DFT results

La1 O24 P6 Ti4 (P1); r2SCAN+U; volume 12.9 Å³ per atom
NbPdSi (P21/m); r²SCAN; volume 15.1 Å³ per atom
Ta2MnRu (Fm-3m); r²SCAN; volume 14.9 Å³ per atom
B4 Fe3 O12 Pu1 (C2); r2SCAN+U; volume 10.2 Å³ per atom
Co2 F6 Na1 (C2/m); r2SCAN+U; volume 12.6 Å³ per atom
Be2 Cs2 O3 (P2₁/c); r²SCAN; volume 20.6 Å³ per atom
La6 N1 Pd2 Pt1 (P2₁/c); r²SCAN; volume 27.6 Å³ per atom
Ga2 Mo1 Ni9 (P4/mmm); r²SCAN; volume 11.2 Å³ per atom
Cr1 Ir2 Ni2 (Immm); r²SCAN; volume 12.5 Å³ per atom
Ca2 Mg1 S4 Y1 (P2/m); r²SCAN; volume 21.2 Å³ per atom
Cs4MnCl6 (Cc); r2SCAN+U+rVV10; volume 35.4 Å³ per atom
Cu4O(AsO4)2 (Pnma); r²SCAN; volume 12.2 Å³ per atom; vs experiment: volume = 12.16 Å³/atom (diffraction)
Cu1 Ga6 (Cmcm); r²SCAN; volume 17.1 Å³ per atom
Hf2 Sb1 Zn1 (P2₁/m); r²SCAN; volume 20.0 Å³ per atom
Fe3 Hf4 Mn1 (P4/mmm); r²SCAN; volume 15.8 Å³ per atom
Cl9 Mg2 Mn1 Tl3 (P3̄m1); r2SCAN+U+rVV10; volume 24.4 Å³ per atom
C₂₀H₂₂N₂O (P1); r2SCAN+rVV10; volume 9.0 Å³ per atom; vs experiment: volume = 9.68 Å³/atom (296 K, diffraction)
Ge2 Nb2 O7 (P2₁); r²SCAN; volume 13.7 Å³ per atom
As2 Co3 O8 (I4̄); r2SCAN+U; volume 11.3 Å³ per atom
As1 Br1 F6 Pd1 (P1); r2SCAN+rVV10; volume 15.4 Å³ per atom
C₃₆H₂₀F₄N₁₀O₈ (P1̄); r2SCAN+rVV10; volume 10.4 Å³ per atom
Cu1 Ir1 Si2 Y1 (I4̄m2); r²SCAN; volume 16.1 Å³ per atom
Cu3 La1 O12 Rh4 (Im3̄); r²SCAN; volume 10.3 Å³ per atom
ordered Cs₁.₅Li₀.₅USe₃ (C2/m); r2SCAN+rVV10; volume 32.2 Å³ per atom